How well do first-principles methods describe C11H7ClO3 (P-1)?

### Volume
| source | value | notes |
|---|---|---|
| r²SCAN+rVV10 | 9.98 Å³/atom | calculated |
| measured | 10.87 Å³/atom | 290 K, diffraction |
| measured | 10.48 Å³/atom | 100 K, diffraction |